Calculated properties

## Y2Cu3Zn [R-3m], on the lattice of Y2Ir3Zn
PBEsol results
calculated band gap: 0.0 eV

## Pb$_{4}$GeS$_{4}$Se [R3m], on the lattice of Pb4SnS4Se
DD-RSH-CAM+SOC results
calculated band gap: 0.6 eV

## ZnIn$_{2}$SSe$_{3}$ [P1]
HSE06 results
calculated band gap: 2.1 eV

## Rb$_{4}$AuCl$_{3}$ [Pm$\bar{3}$m]
PBEsol0 results
calculated band gap: 4.8 eV

## La2PdCu [Amm2]
r2SCAN+rVV10 results
calculated band gap: 0.0 eV

## ZrTiGe$_{2}$O$_{8}$ [Immm], at 10 GPa
HSE06 results
calculated band gap: 3.3 eV

## Cr$_{3}$N [P6$_{3}$22]
HSEsol results
calculated band gap: 0.0 eV

## MgZn2In2O6 [R3m], -1% biaxial strain in the (11-20) plane
HSE06 results
calculated band gap: 2.6 eV

## Rb$_{2}$SBr$_{4}$ [I4/mmm]
HSE06 results
calculated band gap: 3.1 eV

## RuIrO$_{4}$ [Cmmm]
HSE06 results
calculated band gap: 0.0 eV

## germanium carbide (GeC) [P4$_{2}$/mnm], on the lattice of SiC
HSE06 results
calculated band gap: 2.9 eV

## 8H-silicon carbide, at 7.5 GPa
HSE06 results
calculated band gap: 2.7 eV
observed: SiC (8H, P63mc) at ambient pressure: band gap = 2.86 eV (indirect, exciton gap)

## Zr$_{2}$Ag$_{3}$ [P4/nmm], -1% biaxial strain in the (100) plane
HSE06 results
calculated band gap: 0.0 eV

## hexagonal InGaO3 [P63/mmc], +0.75% shear strain between [0001] and [11-20]
HSE06 results
calculated band gap: 3.3 eV
observed: unstrained InGaO3 (β-Ga2O3 type, C2/m): band gap = 3.3 eV (approximate)

## Ga3BP4 [Pmm2]
HSE06 results
calculated band gap: 1.6 eV

## Hf$_{2}$P$_{2}$TeSe [Imm2]
BEEF-vdW results
calculated band gap: 0.0 eV

## Ta2O5 [Pmmn], -3% biaxial strain in the (001) plane
HSE03 results
calculated band gap: 4.1 eV
observed: Ta2O5 (phase not stated): band gap = 4.0 eV (n-type)

## Ga4AlN4As [I-4m2]
PBEsol results
calculated band gap: 0.0 eV

## Sr2Cu [I4/mcm]
HISS results
calculated band gap: 0.0 eV

## CaScNi$_{2}$As$_{2}$ [P$\bar{3}$m1]
HSE06 results
calculated band gap: 0.0 eV

## SnSi$_{2}$ [I$\bar{4}$m2], at 4 GPa
HSE12 results
calculated band gap: 0.9 eV

## CdMg3Te4 [Pmm2]
HSE12 results
calculated band gap: 3.0 eV
observed: CdMg3Te4 (alloy, F-43m): band gap = 2.8 eV (film)

## ScSbF$_{6}$ [C2/m]
HSE06 results
calculated band gap: 5.7 eV

## Pb$_{3}$SeTe$_{2}$ [P$\bar{3}$m1]
HISS results
calculated band gap: 1.1 eV

## ordered Cd$_{0.5}$Zn$_{0.5}$S [R3m], +3% shear strain between [0001] and [11-20]
HISS results
calculated band gap: 2.9 eV

## Heusler ScCo$_{2}$Sn
r2SCAN+rVV10 results
calculated band gap: 0.0 eV

## AgNCO [Cmcm], +2% biaxial strain in the (100) plane, other dimensions held
HSE06+D3 results
remark: doubtful: it relaxed to a cell whose proportions differ from the given one's by over 8%
calculated band gap: 3.5 eV
observed: unstrained AgNCO (Cmcm): optical gap = 4.0 eV (optical)

## MnNi [Pmmn]
HSE06 results
calculated band gap: 0.0 eV
observed: MnNi (L1_0, P4/mmm): band gap = 0 eV (a metal, no gap)

## YCu$_{4}$Ga [Cmmm]
r2SCAN+SOC results
calculated band gap: 0.0 eV

## Cs$_{2}$K$_{3}$NaH$_{4}$F$_{2}$ [C2]
DD-PBE0 results
calculated band gap: 6.1 eV

## ordered AlP$_{0.75}$As$_{0.25}$ [R$\bar{3}$m]
HSE12s results
calculated band gap: 0.0 eV

## strontia (SrO) [P6$_{3}$/mmc], started as wurtzite
HSE06 results
calculated band gap: 3.9 eV
observed: SrO (NaCl type, Fm-3m): band gap = 6.0 eV (approximate)